Calculated properties

1. Cs2ZrBr3I3 (R3m, rhombohedral), +1% biaxial strain in the (0001) plane: HSE06@PBE calculated energy band gap 3.30 eV
2. PbTiO3 (Pm-3m), on the lattice of PbSnO3: GW (G₀W₀@PBE) calculated energy band gap 2.68 eV
3. Ta2Nb2C2TeS (Pmm2, orthorhombic), +3% uniaxial strain along [010], other dimensions held: revPBE calculated energy band gap 0.00 eV
4. LaInN2 (P4/mmm, tetragonal): TPSS calculated energy band gap 0.00 eV
5. HScO2 (Pa-3, cubic): DFT (PBE) calculated energy band gap 4.09 eV
6. Ag3Sn4 (Amm2, orthorhombic): DFT (PBE) calculated energy band gap 0.00 eV
7. PtHg2GaPb2 (R-3m, rhombohedral), +4.5% shear strain between [0001] and [11-20]: DFT (r2SCAN) calculated energy band gap 0.00 eV
8. HfTiNbN3 (Imm2, orthorhombic): DFT (PBEsol) calculated energy band gap 0.00 eV
9. AlIn3O6 (R3, rhombohedral), +1.6% biaxial strain in the (0001) plane: GW (G₀W₀@PBE) calculated energy band gap 2.60 eV
10. Zn2SnGeN4 (Pc, monoclinic): HSE06@PBE calculated energy band gap 1.97 eV
11. Sn3PbSe2Te2 (I4/mmm, tetragonal), +3% biaxial strain in the (001) plane, other dimensions held: DFT (LDA) calculated energy band gap 0.00 eV
12. SnSi2C3 (I-4m2, tetragonal), -1.2% biaxial strain in the (001) plane: DFT (PBEsol) calculated energy band gap 0.93 eV
13. titanium dibromide, 2D slab, on the lattice of ZrBr2: DFT (PBEsol) calculated energy band gap 0.24 eV
14. CdI2-type hafnium diselenide, +2% biaxial strain in the (0001) plane: PW91 calculated energy band gap 0.31 eV [experimental value: unstrained HfSe2 (P-3m1): band gap 1.13 eV]
15. barium antimonate (P-31m, trigonal), +2.4% biaxial strain in the (0001) plane: DFT (PBE) calculated energy band gap 2.41 eV
16. orthorhombic indium monosulfide, -2.25% biaxial strain in the (001) plane: DFT (PBEsol) calculated energy band gap 0.83 eV [experimental value: unstrained InS (orthorhombic, Pnnm): band gap 2.11 eV (single crystal, 10 K, optical absorption)]
17. InGaB2N4 (P3m1, trigonal): DFT (PBEsol) calculated energy band gap 0.59 eV
18. BaSrRuTiO6 (P4/nmm, tetragonal): DFT (PBEsol) calculated energy band gap 0.00 eV
19. MgZnO2 (P3m1, trigonal), +3% biaxial strain in the (11-20) plane: DFT (PBEsol) calculated energy band gap 1.48 eV [experimental value: Mg0.5Zn0.5O (alloy): band gap 4.5 eV (film, metastable solid solution)]
20. Fe6GeSi (P4/mmm), +2% biaxial strain in the (001) plane, other dimensions held: PW91 calculated energy band gap 0.00 eV
21. zeta-MnZn13: DFT (PBEsol) calculated energy band gap 0.00 eV
22. Zn3CdSnSiO8 (R3m): DFT (PBEsol) calculated energy band gap 1.07 eV
23. ScGaAlN3 (I4mm, tetragonal), -3% biaxial strain in the (001) plane: hybrid DFT (HSE06) calculated energy band gap 1.88 eV
24. AuAg3In (R3m, rhombohedral), +1.5% biaxial strain in the (0001) plane: rSCAN calculated energy band gap 0.00 eV
25. β-CoGa, +1% biaxial strain in the (110) plane: DFT (PBE) calculated energy band gap 0.00 eV
26. LuPdIn (P-62m): DFT (r2SCAN) calculated energy band gap 0.00 eV
27. h-BN (P63/mmc): GW (G₀W₀@PBE) calculated energy band gap 5.12 eV [experimental value: band gap 6.4 eV (hexagonal, approximate)]
28. Ga3AlO6 (Cm): WC calculated energy band gap 2.35 eV [experimental value: Al0.5Ga1.5O3 (alloy, monoclinic beta, C2/m): band gap 5.15 eV (film, XPS energy loss onset)]
29. ZrSiC2 (P3m1, trigonal), +1% biaxial strain in the (0001) plane: DFT (PBE) calculated energy band gap 0.85 eV
30. MnNi2Cu (Cmmm, orthorhombic): DFT (LDA) (remark: not the ground state) calculated energy band gap 0.00 eV
31. In4AlGaAs6 (C222, orthorhombic): hybrid DFT (HSE06) calculated energy band gap 0.58 eV
32. SrTaSbO6 (F-43m, cubic): GW (G₀W₀@PBE) calculated energy band gap 4.86 eV